DFT results

1. bytízite (Cu3SbSe3): DFT (r2SCAN) r²SCAN energy gap without spin-orbit interaction 0.73 eV [measured: optical gap = 0.95 eV (roughly, from a Tauc plot for an indirect gap, at room temperature, by optical absorption, on a powder)]
2. C26H30N12O8 (space group P-1): DFT (r2SCAN) r²SCAN energy gap without spin-orbit interaction 2.65 eV
3. Li2MgGeS4 (space group Pmn21): DFT (r2SCAN) r²SCAN energy gap without spin-orbit interaction 3.15 eV
4. Y4TiSi2O9F6 (space group Cmcm): DFT (r2SCAN) r²SCAN energy gap without spin-orbit interaction 3.29 eV
5. W2MoTe2Se2S2 (space group P3m1): DFT (r2SCAN) r²SCAN energy gap without spin-orbit interaction 0.06 eV
6. RbTlSnF6 (space group P-31c): DFT (r2SCAN) r²SCAN energy gap without spin-orbit interaction 4.47 eV
7. Ce3ThO8 (space group Pm-3m): DFT (r2SCAN) r²SCAN energy gap without spin-orbit interaction 1.98 eV
8. Cs2Pb(CO3)2 (space group R-3m): DFT (r2SCAN) r²SCAN energy gap without spin-orbit interaction 4.06 eV
9. C15H15BF4N2 (space group P21): DFT (r2SCAN) r²SCAN energy gap without spin-orbit interaction 3.04 eV
10. C9H3Cl3N4O5 (space group P21): DFT (r2SCAN) r²SCAN energy gap without spin-orbit interaction 2.82 eV
11. C11H14N2O (space group C2/c): DFT (r2SCAN) r²SCAN energy gap without spin-orbit interaction 3.84 eV
12. NaScSn2Cl8 (space group P2/m): DFT (r2SCAN) r²SCAN energy gap without spin-orbit interaction 2.72 eV
13. tin selenide (space group P21/m): DFT (r2SCAN) r²SCAN energy gap without spin-orbit interaction 0.41 eV [measured: SnSe (Pnma): band gap = 0.9 eV (approximate)]
14. BaCe(AsO4)2 (space group P-3): DFT (r2SCAN) r²SCAN energy gap without spin-orbit interaction 1.81 eV
15. alumina (space group R-3): DFT (r2SCAN) r²SCAN energy gap without spin-orbit interaction 6.88 eV [measured: Al2O3 (α, R-3c): band gap = 8.8 eV (300 K)]
16. C14H16S4 (space group P-1): DFT (r2SCAN) r²SCAN energy gap without spin-orbit interaction 2.19 eV
17. C10H14N3O8P (space group P-1): DFT (r2SCAN) r²SCAN energy gap without spin-orbit interaction 2.29 eV
18. SrPbBr2F2 (space group P4mm): DFT (r2SCAN) r²SCAN energy gap without spin-orbit interaction 3.76 eV
19. Sr3CdO4 (space group Cmmm): DFT (r2SCAN) r²SCAN energy gap without spin-orbit interaction 2.70 eV
20. lanthanum magnesium titanate (space group C2/m): DFT (r2SCAN) r²SCAN energy gap without spin-orbit interaction 3.70 eV
21. SrTa2S6 (space group C2/m): DFT (r2SCAN) r²SCAN energy gap without spin-orbit interaction 1.47 eV
22. BaSiN2 (space group Pnma): DFT (r2SCAN) r²SCAN energy gap without spin-orbit interaction 2.36 eV [measured: BaSiN2 (Cmce): band gap = 4.1 eV (powder, diffuse reflectance)]
23. Ba3PbTa2O9 (space group P-3m1): DFT (r2SCAN) r²SCAN energy gap without spin-orbit interaction 3.00 eV
24. BaCaAuN (space group Cmcm): DFT (r2SCAN) r²SCAN energy gap without spin-orbit interaction 0.12 eV
25. SrZnPoO (space group P63mc): DFT (r2SCAN) r²SCAN energy gap without spin-orbit interaction 1.33 eV
26. Cs6ZnBr8 (space group R-3): DFT (r2SCAN) r²SCAN energy gap without spin-orbit interaction 4.15 eV
27. potassium germanium bromide (space group P21/m): DFT (r2SCAN) r²SCAN energy gap without spin-orbit interaction 3.31 eV
28. delafossite AgCoO2 (space group R-3m): DFT (r2SCAN) r²SCAN energy gap without spin-orbit interaction 1.08 eV
29. AgBi2S3F (space group P21/m): DFT (r2SCAN) r²SCAN energy gap without spin-orbit interaction 0.99 eV
30. AgCdInS3 (space group Cm): DFT (r2SCAN) r²SCAN energy gap without spin-orbit interaction 0.61 eV
31. C5H4O2N2 (space group P21): DFT (r2SCAN) r²SCAN energy gap without spin-orbit interaction 3.10 eV
32. Ba2Au2HgH6 (space group C2/m): DFT (r2SCAN) r²SCAN energy gap without spin-orbit interaction 0.88 eV